Computed values

compound; symmetry; case; expt.; theory; remark; result
MoTe₂; -; two-dimensional (2D) nanosheet, strained -1% along both in-plane axes; -; HSE06 hybrid DFT; -; electron affinity 3.53 eV
In₂Ga₂SSe₃; -; two-dimensional (2D) nanosheet, strained -1.5% along both in-plane axes; -; DFT (PBEsol); doubtful; hole mass (harmonic mean over directions) 0.285 m_e
CdMnCl₄; -; two-dimensional (2D) nanosheet, strained +3.6% along both in-plane axes; -; DFT (PBEsol); -; electron affinity 4.47 eV
Ag2CdPb; F-43m; -; -; PET-OMat-S (machine-learned potential); -; formation energy 0.11 eV per atom
Sn2SSe; -; sheet; -; PW91; -; mean electron effective mass 0.19 electron masses
NaCsTe; P4/nmm; -; -; DFT (PBE); doubtful; lowest optical phonon at the zone centre (negative if imaginary) -71.38 cm⁻¹
β-HfNCl; -; biaxially strained by +1% in the (0001) plane; unstrained HfNCl (R-3m): smallest direct gap = 4.0 eV (powder, optical spectroscopy); r2SCANh; -; calculated smallest direct gap 3.533 eV
rhombohedral InGa; R3̄m, rhombohedral; -; -; SevenNet-0 (machine-learned potential); -; volume 24.0 Å³ per atom
hexagonal WAs; P6₃mc, hexagonal; -; -; DFT (PBE); -; formation energy 0.46 eV per atom
hexagonal Ti₄HgPbC₂; P6̄m2, hexagonal; biaxially strained by +0.5% in the (112̄0) plane; -; MACE-MPA-0 (machine-learned potential); -; volume 15.5 Å³ per atom
rhombohedral Li₂Co₃SbO₈; R3̄m, rhombohedral; -; -; DFT (PBE); -; calculated smallest direct gap 0.784 eV
monoclinic Li₄NiSi₂O₇; Cc, monoclinic; -; -; PBE+U; -; largest spin moment on one atom 1.800 μB
monoclinic MgScSe₂I; P2/m, monoclinic; -; -; r2SCAN meta-GGA; -; calculated band gap 1.38 eV
monoclinic GeSi₃; Cm, monoclinic; uniaxial strain ε = +1.5% along [100]; -; DFT (PBE); -; hole mass (harmonic mean over directions) 0.181 m_e
tetragonal CsPbI₂Br; P4/mmm, tetragonal; at 1 GPa; CsPbI2Br (P21/m) at ambient pressure: volume = 48.16 Å³/atom (295 K, diffraction); DFT (PBEsol); -; volume 43.9 Å³ per atom
monoclinic ZrTi₃Si₄; Pm, monoclinic; at 2 GPa; -; r2SCAN meta-GGA; -; density of states within about 0.2 eV of the Fermi level 0.274 states/eV per atom
monoclinic TiTa₃Nb₂C₃; Cm, monoclinic; -; -; PET-OMat-S (machine-learned potential); -; bulk modulus 212 GPa
orthorhombic Co₃Pd; Imm2, orthorhombic; in the ferromagnetic phase; -; DFT (PBE); -; "density of states within about 0.4 eV of the Fermi level 1.025 states/eV per atom; spin polarisation near the Fermi level -71.41 %; largest spin moment on one atom 1.798 μB"
tetragonal GaGeSbSe₄; I4̄m2, tetragonal; -; -; DFT (PBE); -; calculated band gap 0.00 eV
monoclinic CsCuH₂O₂; C2, monoclinic; -; -; DFT (PBEsol); without LO-TO splitting; highest zone-center phonon frequency 3588 cm⁻¹
HfMoN2; P-6m2; -; -; r2SCAN meta-GGA; without LO-TO splitting; highest zone-center phonon frequency 604 cm⁻¹
antiperovskite Ca₃SnO; Pm3̄m, cubic; biaxially strained by +1.5% in the (001) plane; unstrained Ca3SnO (Pm-3m): volume = 22.59 Å³/atom (diffraction); r2SCAN meta-GGA; -; volume 23.0 Å³ per atom
monoclinic AlB₃N₄; C2/m, monoclinic; biaxially strained by -1% in the (001) plane; -; rVV10; doubtful: the cell may not be fully relaxed; mean electron effective mass 0.91 electron masses
AgBiGe2P4; I-4; +2% biaxial strain in the (001) plane; -; r2SCAN meta-GGA; -; density of states within about 0.2 eV of the Fermi level 0.115 states/eV per atom